| formula | symmetry | case | theory | remark | result | experiment |
|---|---|---|---|---|---|---|
| HfSe2 | No. 137 | at 0.5 GPa | revPBE | - | computed min. direct gap 0.310 eV | HfSe2 (1T, P-3m1) at ambient pressure: smallest direct gap = 2.02 eV (reflectivity) |
| Y2CoMnO6 | No. 187 | - | r2SCAN | doubtful: it includes the strain energy of another functional's geometry | heat of formation -2.75 eV/atom | - |
| In5GaBi6 | No. 115 | - | PBE | doubtful | density of states N(E) averaged over approximately EF ± 0.4 eV 0.271 states/eV per atom | - |
| TeMoO6 | No. 99 | - | PBEsol | without LO-TO splitting | highest optical phonon frequency at Γ 956 cm⁻¹ | - |